ordered Hf0.5Zr0.5N (space group Cm, no. 8) was studied in SevenNet-l3i5 (machine-learned potential), where its bulk modulus equals 252 GPa.
Cu was studied in revPBE, where its bulk modulus equals 127 GPa. In the lab, it shows a bulk modulus of 138 GPa (293 K).
MnPt4 (space group I4/mmm, no. 139) was studied in PET-OMat-S (machine-learned potential), where its bulk modulus equals 163 GPa.
Within PET-MAD-S 1.6 (machine-learned potential), SrGeMoO6 (space group P312, no. 149) is found to have a bulk modulus of 110 GPa.
ReMoN2O2 (space group Pc, no. 7) was studied in CHGNet 0.3.0 (machine-learned potential), where its bulk modulus equals 205 GPa.
Within PET-OMat-S (machine-learned potential), Ag2GaVTe4 (space group I-4, no. 82) is found to have a bulk modulus of 41 GPa.
Rb2K3Cl5 (space group C2/m) was studied in SevenNet-0+D3(BJ) (machine-learned potential), where its bulk modulus equals 22 GPa.
Ir2NiAgAl4 (space group Cmmm, no. 65) was studied in SevenNet-0 (machine-learned potential), where its bulk modulus equals 157 GPa.
Within DFT-PBEsol, antiperovskite Sr3PbO is found to have a bulk modulus of 46 GPa.
Ga4PAsSb2 (space group P3m1) was studied in DFT-PBEsol, where its bulk modulus equals 61 GPa.
RuNb2N3 (space group I4/mmm, no. 139) was studied in MACE-MPA-0 (machine-learned potential) (remark: doubtful: it relaxed to a cell whose proportions differ from the given one's by over 8%), where its bulk modulus equals 350 GPa.
layered hexagonal ScN (started as wurtzite) was studied in DFT-PBE, where its bulk modulus equals 161 GPa. Experiment gives ScN (Fm-3m) a bulk modulus of 221 GPa (powder, synchrotron XRD in a diamond anvil cell to 53.9 GPa).
CdS (space group P63mc, no. 186) (on the lattice of CdSe) was studied in MACE-MPA-0+D3(BJ) (machine-learned potential), where its bulk modulus equals 28 GPa. In the lab, unstrained CdS (P63mc) shows a bulk modulus of 62 GPa.
Ge5Si7 (space group P3m1) was studied in PET-OMAD-S (machine-learned potential), where its bulk modulus equals 78 GPa.
ordered Ge0.25Si0.75 (space group R-3m, no. 166) was studied in GFN1-xTB (tight binding), where its bulk modulus equals 81 GPa.
Within rVV10, GeSc3SbSe7 (space group P3m1, no. 156) is found to have a bulk modulus of 39 GPa.
Within DFT (LDA), ordered Mg0.5Zn0.5Se (space group R-3m, no. 166) (remark: doubtful: the cell is unstable against strain in DFT) is found to have a bulk modulus of 79 GPa.
MgO was studied in PBE+SOC, where its bulk modulus equals 152 GPa. As measured, MgO (Fm-3m) has a bulk modulus of 160 GPa (cubic).
CaTa2O6 (space group Fm-3m, no. 225) was studied in DFT-r2SCAN, where its bulk modulus equals 223 GPa.
NaLiMn2S4 (space group Pm) was studied in MACE-MPA-0 (machine-learned potential), where its bulk modulus equals 28 GPa.
Within MEAM (force field), TiV (space group R-3m, no. 166) is found to have a bulk modulus of 109 GPa.
Within PET-MAD-S 1.6 (machine-learned potential), rutile SnO2 (space group P42/mnm) is found to have a bulk modulus of 201 GPa. In experiments on it, the bulk modulus is 205 GPa.
antifluorite Cu2Se was studied in DFT-PBE, where its bulk modulus equals 82 GPa.
Within SevenNet-0 (machine-learned potential), SbIn3O6 (space group R3) is found to have a bulk modulus of 119 GPa.